First-principles data

InSb (Pmmn) by PBE -> first-shell Sb bond distance (max.) 3.267 Å
FeSe (P4/nmm) by optB88-vdW (remark: not the ground state; doubtful: it includes the strain energy of another functional's geometry) -> formation energy from the elements -0.10 eV/atom; vs measured: formation enthalpy = -75.3 kJ/mol (298 K)
WMoO₆ (P2₁), under uniaxial strain of -2.25% in the [010] direction by PBE -> harmonic average of the effective mass of holes over crystal directions 1.684 m_0
fluorite-type SnO2 (Fm-3m) by PBE -> volume per atom 11.4 A^3/atom; vs measured: SnO2 (P42/mnm): volume = 11.92 Å³/atom (diffraction)
BaHgTe2 (R-3m) by LDA (remark: doubtful: the gap is so narrow that the bands may be crossed or inverted) -> calculated smallest direct gap 0.114 eV
Al₃P₂As (Imm2) by PBE -> lowest ω_opt(Γ) (< 0 if imaginary) 113.5 cm-1
Mg2ZnO3 (P-3m1), +1% biaxial strain in the (11-20) plane, other dimensions held by WC -> electron effective mass 0.30 m_0
InAlPAs (R3m), (0001) plane strained biaxially by +3% by PBEsol -> lowest ω_opt(Γ) (< 0 if imaginary) 68.97 cm-1
HfGeN₂ (P4/mmm) by PET-OMat-S (machine-learned potential) -> formation energy from the elements -0.61 eV/atom
TaWTe₃S, two-dimensional (2D) nanosheet by r²SCAN -> average nearest-neighbor distance ⟨dNN⟩ 2.595 Å, out-of-plane distance between the outermost atoms 3.916 Å, unit cell dimension a 7.070 Å, cell parameter along the b axis 12.28 Å, d_avg (Ta site to first-shell neighbours) 2.414 Å
spinel Ni₂GeO₄ by mBJ -> magnetization M 0.57 μB/atom
SnPbGeSi (Pmm2), -3% biaxial strain in the (001) plane by PW91 -> N(E) within ~0.4 eV of EF 0.101 states/eV per atom
SnS₂, two-dimensional (2D) nanosheet, +1.6% uniaxial strain along the shortest lattice vector by PBEsol -> ionization potential 6.77 eV
RuSi (P2₁3), constrained to the CoSi lattice by PBE -> Voigt–Reuss–Hill shear modulus 193.2 GPa, Young's modulus (Voigt–Reuss–Hill average) 515.9 GPa, stiffness matrix element C11 764.3 GPa, stiffness matrix element C12 401.1 GPa, stiffness matrix element C44 201.3 GPa
MoO2, sheet by HSE06 -> calculated smallest direct gap 2.667 eV
OsSi (Pm3̄m) by PBEsol -> ⟨vF⟩ 8.425 10⁵ m/s
half-Heusler MgAuSn, under uniaxial strain of +1.2% in the [110] direction by PBE+D3+SOC -> N(E) within ~0.2 eV of EF 0.337 states/eV per atom, ⟨vF⟩ 9.360 10⁵ m/s
PdCo₅ (P6̄m2) by revPBE (remark: doubtful: it includes the strain energy of another functional's geometry) -> formation energy from the elements 0.06 eV/atom
In₃GaSe₄ (P3m1) by PBEsol+D3(BJ) (remark: doubtful: the gap is so narrow that the bands may be inverted) -> electron effective mass 0.06 m_0
Pt₆GeSi₂ (P6̄2m) by PET-OMAD-S (machine-learned potential) -> incompressibility 210 GPa
MgPd₆Au (P4/mmm), (110) plane strained biaxially by +4.5% by PBE -> N(E) within ~0.2 eV of EF 1.017 states/eV per atom
NaLiTa₂O₆ (R3), under uniaxial strain of -3% in the [112̄0] direction by PBE -> calculated smallest direct gap 3.360 eV
Ta2NbMoCo8 (P3m1), +2.4% biaxial strain in the (0001) plane, other dimensions held by PET-OMat-S (machine-learned potential) -> strain energy per atom 20.88 meV atom⁻¹, average in-plane stress (σxx + σyy)/2 (tensile > 0) 10.53 GPa
AuAsF4 (Cmmm) by r2SCAN+D3(BJ) -> crystallographic density Dx 6.009 g/cm3, average nearest-neighbor distance ⟨dNN⟩ 2.098 Å, cell parameter along the b axis 7.771 Å, c lattice constant 3.185 Å, mean distance between the arsenic site and the 6 closest atoms 2.063 Å
MgZnGe₂O₆ (R3), under uniaxial strain of -2.4% in the [112̄0] direction by MACE-MPA-0 (machine-learned potential) -> strain energy per atom 4.682 meV atom⁻¹, tension-positive uniaxial stress -6.089 GPa
CoZnOTe (P3m1) by PBEsol -> volume per atom 17.1 A^3/atom
Pb2ZnF6 (I4/mmm) by LDA (remark: without LO-TO splitting) -> highest-frequency Γ mode without LO–TO splitting 522 cm-1
TaWGe₂Si₂ (C2/m), (010) plane strained biaxially by +2% by PBEsol -> volume per atom 14.9 A^3/atom
SrPbAsBr (Pmm2), at p = 1.5 GPa by HSE06@PBE -> calculated smallest direct gap 1.653 eV
beta-quartz SiO₂, (101̄0) plane strained biaxially by -1% by MACE-MPA-0 (machine-learned potential) -> volume per atom 13.8 A^3/atom; vs measured: unstrained SiO2 (P6222): volume = 13.23 Å³/atom (diffraction)
MnIrGa₂ (P4/mmm), under uniaxial strain of -1% in the [100] direction by PBEsol -> magnetization M 0.57 μB/atom
ZnO (R-3m), on the lattice of NiO by PBE -> largest normal-mode wavenumber at the simulation cell's Brillouin-zone center 555.9 cm-1